CaBiZnVO6 in Ama2
functional: hybrid DFT (HSE06)
computed smallest valence-to-conduction band separation at the same k-point: 4.29 eV

Ti6TaRu7 in R-3, (3-1-21) surface
functional: DFT (r2SCAN)
surface energy σ: 2.97 J/m2

lanthanum nickel palladium antimonide La2Ni3PdSb4 in No. 49, neutral vacant nickel site, Ni-rich conditions
functional: DFT (r2SCAN)
ΔEf: 0.30 eV

zinc-blende MgSe in F-43m
functional: DFT (r2SCAN)
formation enthalpy: -1.47 eV atom⁻¹
experiment: MgSe (NaCl type (B1), Fm-3m): formation enthalpy = -272 kJ/mol, or -1.41 eV/atom (298 K)

SbSc2Si in No. 63, (010) slab
functional: DFT (PBEsol)
work function: 4.53 eV

magnesium zinc oxide MgZn5O6 in No. 157
functional: hybrid DFT (HSE06)
computed band gap: 2.92 eV

lanthanum copper silicide LaCu2Si2 in No. 139, (112) slab
functional: DFT (r2SCAN)
work function: 3.97 eV

Ti9Au2Si2C6 in R-3m
functional: DFT (r2SCAN)
cell volume per atom: 12.5 Å³ per atom

Y2Te3 (diyttrium tritelluride) in No. 12
functional: r²SCAN+D4
ρ_calc: 5.26 g/cm3
energy above the convex hull of competing phases: 61 meV atom⁻¹

lithium nickel germanide Li2NiGe in No. 216, (110) slab, slab: large
functional: BEEF-vdW, on RPBE's structures
N adsorption energy (BEEF-vdW): -0.10 eV

Bi2SnTeO8 in P-1
functional: hybrid DFT (HSE06)
cell volume per atom: 13.3 Å³ per atom

Fe3Se4 (triiron tetraselenide) in No. 227, (111) slab
functional: DFT (r2SCAN)
work function: 5.41 eV

iron gallium boride Fe3GaB4 in No. 47, (112) slab
functional: DFT (r2SCAN)
work function: 4.60 eV

calcium zirconium germanide Ca2Zr3Ge4 in No. 92
functional: DFT (PBEsol)
ρ_calc: 5.69 g/cm3
energy above the convex hull of competing phases: 58 meV atom⁻¹
density of states at the Fermi level: 0.67 per eV per atom

Ba5BiGe5KO21Zn3 in No. 3
functional: DFT (r2SCAN)
cell volume per atom: 16.6 Å³ per atom

ordered Ge0.5Si0.5 in No. 151
functional: DFT (r2SCAN)
ρ_calc: 3.62 g/cm3
energy above the convex hull of competing phases: 67 meV atom⁻¹
cohesive energy Ec: 4.21 eV atom⁻¹

BaSe3 (barium triselenide) in No. 113
functional: r²SCAN+rVV10
modulus of rigidity: 23 GPa
modulus of elasticity: 58 GPa

NbP (niobium monophosphide) in No. 109
functional: DFT (r2SCAN)
modulus of rigidity: 116 GPa
modulus of elasticity: 291 GPa

LiMg3IrPtGa2 in P-4m2, (101) surface
functional: r²SCAN+rVV10
remark: perhaps lowered by a distortion
surface energy σ: 1.21 J/m2

tetragonal diruthenium trisilicide in No. 116
functional: hybrid DFT (HSE06)
computed smallest valence-to-conduction band separation at the same k-point: 0.87 eV
computed Eg^SOC: 0.86 eV
experiment: band gap = 0.44 eV (tetragonal, high-temperature phase, above 1200 K, high-temperature resistivity), band gap = 0.44 eV (tetragonal (high-temperature), high-temperature phase, from resistivity, resistivity vs temperature)

rubidium beryllium selenide Rb2BeSe2 in No. 72
functional: r²SCAN+rVV10
modulus of rigidity: 11 GPa
modulus of elasticity: 28 GPa

Ba9F16H2 in No. 139
functional: r²SCAN+rVV10
cell volume per atom: 19.6 Å³ per atom

Ni2Ir3Zn3 intermetallic in No. 38
functional: DFT (r2SCAN)
modulus of rigidity: 57 GPa
modulus of elasticity: 158 GPa

In3K2RbRh9Sn8 in No. 187
functional: r²SCAN+rVV10
formation enthalpy: -0.41 eV atom⁻¹

molybdenum nitride Mo3N5 in No. 63, (001) slab
functional: r²SCAN+rVV10
surface energy σ: 0.99 J/m2

NbPtAl intermetallic in No. 63, (111) slab
functional: DFT (r2SCAN)
surface energy σ: 2.21 J/m2

BaBr2 (barium dibromide) in No. 164
functional: r²SCAN+rVV10
cell volume per atom: 41.1 Å³ per atom
experiment: BaBr2 (Pnma): volume = 33.90 Å³/atom (diffraction)

BBe2FO3 in No. 61, neutral vacant oxygen site, O-rich conditions
functional: DFT (r2SCAN)
ΔEf: 7.35 eV

Zr8Rh7Bi8 intermetallic in No. 111
functional: DFT (r2SCAN)
cell volume per atom: 22.5 Å³ per atom

ordered Cs0.5K0.5Al3O2N2 in No. 21, (010) slab
functional: DFT (r2SCAN)
IP: 1.23 eV

Al3S4Cl in C2
functional: DFT (r2SCAN)
cell volume per atom: 22.7 Å³ per atom

SnTe3O8 in Ia-3
functional: a search for surface states (r²SCAN)
computed in-gap extent of unoccupied surface states below the bulk CBM: 0.15 eV
computed extent of occupied surface states into the band gap: 0.42 eV
computed total in-gap energy width of surface states: 0.57 eV